Simulation summary

revPBE predicts that the lead oxide Pb6O (P-31c) has a density of states within about 0.4 eV of the Fermi level of 0.454 states/eV per atom. DFT-PBEsol gives the lead tin selenide Pb4SnSe5 (I4/mmm) (under biaxial strain of -3% in the (001) plane) a strain normal to the (001) plane of 0.508 %. SevenNet-0 (machine-learned potential) predicts that the hafnium titanium nitride HfTi2N3 (I4/mmm) (under biaxial strain of -1.2% in the (100) plane) has an energy relative to the unstrained cell of 4.110 meV/atom and a mean in-plane stress, positive in tension of -5.325 GPa. DFT-PBE predicts that KTaO3 (Pm-3m) (-1% biaxial strain in the (001) plane) has a density of 6.920 g/cm³, a mean distance to the nearest neighbour of 2.165 Å, a shortest distance from Ta to its first shell of neighbours of 1.994 Å, a longest distance from Ta to its first shell of neighbours of 2.022 Å and a strain normal to the (001) plane of 0.372 %. Experimentally, unstrained KTaO3 (cubic perovskite, Pm-3m) has a density of 7.022 g/cm³ (calculated from crystal structure). MACE-MPA-0 (machine-learned potential) predicts that NbVC (P4/nmm) has a lowest optical phonon at the zone centre (negative if imaginary) of 157.2 cm⁻¹. DFT-PBE gives Ga4PAsSb2 (P1) a formation energy of -0.22 eV/atom. Stillinger-Weber (force field) gives Zn4SeTe3 (Pm) (remark: without LO-TO splitting) a highest zone-center phonon frequency of 306 cm-1. WC gives HfZrO4 (P-4m2) a volume of 11.0 Å³/atom. rVV10 gives Ge2SSe (Pmn21) a bulk modulus of 29 GPa. DFT (LDA) gives the cadmium mercury selenide CdHgSe2 (P-4m2) (remark: doubtful) a shear modulus (Hill average) of 14.14 GPa, a Young's modulus (Hill average) of 39.21 GPa, an elastic constant C11 of 81.94 GPa, an elastic constant C12 of 39.14 GPa, an elastic constant C13 of 52.31 GPa and an elastic constant C33 of 68.03 GPa. DFT-PBE gives intermetallic Ta2Ag (Cmmm) a volume of 18.0 Å³/atom. DFT-PBEsol predicts that a sheet of TiSe2 has a formation energy of -1.11 eV/atom. DFT-r2SCAN gives the indium gallium nitride InGaN2 (P3m1) a computed smallest direct gap of 0.571 eV. When In0.5Ga0.5N (alloy, wurtzite, P63mc) is measured, the band gap is 1.75 eV (film, 295 K, optical absorption). DFT-PBEsol predicts that a two-dimensional (2D) nanosheet of Ga4Te2SeS (biaxial strain ε∥ = +2.4%) has an energy relative to the unstrained cell of 8.658 meV/atom and a mean in-plane stress, positive in tension of 1.821 N/m. GFN1-xTB (tight binding) predicts that the indium gallium aluminum nitride In4GaAlN6 (P3m1) has a volume of 15.7 Å³/atom. PBE+D3(BJ) gives In3GaSe2S2 (P3m1) (under biaxial strain of -3% in the (0001) plane) a lattice constant a of 3.768 Å, a lattice constant c of 16.59 Å, a density of 5.177 g/cm³, a mean distance to the nearest neighbour of 2.526 Å, a shortest distance from Se to its first shell of neighbours of 2.477 Å and a longest distance from Se to its first shell of neighbours of 2.606 Å. DFT (LDA) gives V6BiN2 (P312) a formation energy of -0.32 eV/atom. rev-vdW-DF2 predicts that Ge2C3 (R3m) has a formation energy of 0.79 eV/atom. DFT-PBE gives NiAs-type CrTe ((0001)-layered antiferromagnetic order) a computed band gap of 0.00 eV. In experiments on CrTe (B8_1 (NiAs type), P63/mmc), the band gap is 0 eV (metallic, no gap). DFT-PBE gives zircon-type LaVO4 a lattice constant a of 7.532 Å, a lattice constant c of 6.565 Å, a density of 4.527 g/cm³, a mean distance to the nearest neighbour of 1.855 Å, a shortest distance from V to its first shell of neighbours of 1.727 Å and a longest distance from V to its first shell of neighbours of 1.727 Å. In the lab, it shows a = 7.457, c = 6.548 Å (powder). DFT-PBEsol predicts that InAl2PAs2 (Imm2) has a volume of 23.7 Å³/atom. DFT-PBE predicts that CoNiGeSi (Pm) has a lattice constant a of 5.284 Å, a lattice constant b of 3.273 Å, a lattice constant c of 5.883 Å, a density of 7.127 g/cm³, a mean distance to the nearest neighbour of 2.305 Å and a β of the conventional cell of 90.16 °. SevenNet-0 (machine-learned potential) predicts that intermetallic NiCoPd (P3m1) has a bulk modulus of 202 GPa. PBE+D3(BJ) gives MgSiPAs (R3m) a density of states within about 0.2 eV of the Fermi level of 0.387 states/eV per atom and a mean Fermi velocity of 3.396 10⁵ m/s.